crystal; space group; case; lab value; method; cell volume per atom [A^3/atom]
CuCr₂O₄; Pnma; -; CuCr2O4 (I41/amd): volume 10.10 Å³/atom (293 K, diffraction); r2SCAN+U; 10.0
WPN₃; R3m; -; -; r2SCAN+rVV10; 10.2
tetragonal Mn3Ge; I4/mmm; -; -; r2SCAN; 12.8
LiVO₂; I4₁/amd; -; -; r2SCAN+U; 8.9
Y₄Si₃; I-43d; non-spin-polarized; -; r2SCAN; 24.3
Ga3Ge2; C2; -; -; r2SCAN; 21.1
Sc₆MnNi; Imm2; -; -; r2SCAN; 20.8
Nb₄Cr₃Cu₃; P4/nmm; -; -; r2SCAN; 14.6
Sr₄Ni₃O₉; P321; -; -; r2SCAN+U; 12.5
Sn₂(PO₄)F; P-42₁m; -; -; r2SCAN+rVV10; 16.6
MoAgSi₂; P4/nmm; -; -; r2SCAN; 14.4
alpha-RbN₃; I4/mcm; non-spin-polarized; -; r2SCAN; 18.6